Calculated properties

r2SCAN+rVV10 run on MgAgAs [Pnma] finished: E_form = -0.34 eV/atom
r²SCAN run on Mg1 Se3 Zn2 [Cmc21] finished: modulus of rigidity = 24 GPa, elastic modulus (E) = 63 GPa
r2SCAN+U run on CsFeO2 [P6322] finished: maximum local magnetic moment = 3.67 μ_B, magnetisation μ0M = 0.00 T, FM stabilisation energy against the most favourable competing order = -340 meV per magnetic atom; vs expt.: CsFeO2 (Pbca): ordered moment = 3.9 μB (for Fe, neutron powder diffraction)
r²SCAN run on Bi1 In1 Nb3 [P4/nmm] finished: volume per atom = 21.7 Å^3/atom
r²SCAN run on Ba3 Mo4 N8 [Cm], NM calculation finished: E_form = -0.71 eV/atom
r2SCAN+rVV10 run on Co1 Mg2 Se3 [Imm2] finished: E_form = -1.06 eV/atom
HSE06 run on SrCr2Te4 [Imma] finished: calculated band gap = 0.21 eV
r²SCAN run on Ag1 Y1 [Cmcm] finished: calculated density = 6.63 g/cm^3, E_coh = 3.79 eV/atom, density of states at the Fermi energy = 0.883 per eV per atom